First-principles data

CsSnF3 [Pnma] / hybrid DFT (HSE06) (remark: doubtful: this method may have relaxed the cell to another structure than the given one) / calculated smallest valence-to-conduction band gap at the same k-point 4.656 eV
CdGaAsS [R3m] / hybrid DFT (HSE06) / calculated smallest valence-to-conduction band gap at the same k-point 1.345 eV / hole conductivity effective mass (directional harmonic mean) 0.171 m_e
FrGaS<sub>2</sub> [C2/c] / TASK / calculated smallest valence-to-conduction band gap at the same k-point 4.743 eV
In<sub>2</sub>AlAs<sub>3</sub> [Imm2], (010) surface, d<sub>slab</sub> = 6.3 Å / DFT-LDA / calculated smallest valence-to-conduction band gap at the same k-point 0.831 eV
SnGeO4 [Pmmm], (001) surface, 9.8 Å film / HISS / calculated smallest valence-to-conduction band gap at the same k-point 3.645 eV
Pb<sub>2</sub>Ti<sub>3</sub>O<sub>8</sub> [C2/m], (110) surface, d<sub>slab</sub> = 10.6 Å / hybrid DFT (HSE06) / calculated smallest valence-to-conduction band gap at the same k-point 4.142 eV
Ti<sub>2</sub>Se<sub>3</sub> [R-3c], (10-11) surface, d<sub>slab</sub> = 10.3 Å / hybrid DFT (HSE06) / calculated smallest valence-to-conduction band gap at the same k-point 0.394 eV
BaCuSF (barium copper sulfide fluoride), (100) thin film, thickness ≈ 8 Å, Cl substituted for the outermost F / hybrid DFT (HSE06) / calculated smallest valence-to-conduction band gap at the same k-point 2.886 eV
Fr<sub>3</sub>Bi [Fm-3m] / hybrid DFT (HSE06) (remark: doubtful: the gap is so narrow that the bands may be crossed or inverted) / calculated smallest valence-to-conduction band gap at the same k-point 0.462 eV
B-ditantalum pentoxide, (001) surface, d<sub>slab</sub> = 5.4 Å / HSEsol / calculated smallest valence-to-conduction band gap at the same k-point 4.248 eV; vs experiment: bulk Ta2O5 (Amm2): band gap = 4.0 eV (powder, diffuse reflectance)
BaSe<sub>3</sub> (barium triselenide) [Cmcm], (001) surface, d<sub>slab</sub> = 5.8 Å / r2SCAN+D4 / calculated smallest valence-to-conduction band gap at the same k-point 1.051 eV; vs experiment: bulk BaSe3 (P-421m): smallest direct gap = 1.7 eV (powder, optical absorption edge)
Cs<sub>3</sub>Cl<sub>2</sub>Br [P-3m1] / PBEsol+D3(BJ) / calculated smallest valence-to-conduction band gap at the same k-point 4.424 eV
SbTeSe [C2/m] / hybrid DFT (HSE06) / calculated smallest valence-to-conduction band gap at the same k-point 0.833 eV
RbKBi2O4 [C2], (100) surface, 16.3 Å film / hybrid DFT (HSE06) / calculated smallest valence-to-conduction band gap at the same k-point 3.020 eV
W<sub>3</sub>Mo<sub>2</sub>S<sub>6</sub>Se<sub>4</sub> [Cm] / HSE06+D3(BJ) / calculated smallest valence-to-conduction band gap at the same k-point 2.186 eV
LuAgTe2 [P-421m], (100) surface, 10.3 Å film / DFT (PBEsol) / calculated smallest valence-to-conduction band gap at the same k-point 0.497 eV
Y<sub>2</sub>Sc<sub>3</sub>GaN<sub>6</sub> [C2/m], (100) surface, d<sub>slab</sub> = 20.6 Å / SCAN / calculated smallest valence-to-conduction band gap at the same k-point 0.703 eV
ullmannite-type IrBiTe, (001) surface, d<sub>slab</sub> = 16.3 Å / HSE12 / calculated smallest valence-to-conduction band gap at the same k-point 0.980 eV
In<sub>2</sub>F<sub>3</sub> [C2/m], (110) surface, d<sub>slab</sub> = 8.2 Å / hybrid DFT (HSE06) / calculated smallest valence-to-conduction band gap at the same k-point 3.119 eV
KLiCrO<sub>4</sub> [I-4], (100) surface, d<sub>slab</sub> = 8.3 Å / r2SCAN+rVV10 / calculated smallest valence-to-conduction band gap at the same k-point 3.107 eV
Ge2Bi2S5 [P-3m1] / DFT-LDA / calculated smallest valence-to-conduction band gap at the same k-point 0.582 eV
Li2GeF6 [P42/mnm], (001) surface, 8.8 Å film / DFT (r2SCAN) / calculated smallest valence-to-conduction band gap at the same k-point 7.356 eV
LiCaAs [Pnma] / hybrid DFT (HSE06) / calculated smallest valence-to-conduction band gap at the same k-point 1.836 eV
Cs<sub>2</sub>AuBr<sub>7</sub> [I4/mmm], (100) surface, d<sub>slab</sub> = 11.9 Å / DFT (r2SCAN) / calculated smallest valence-to-conduction band gap at the same k-point 1.240 eV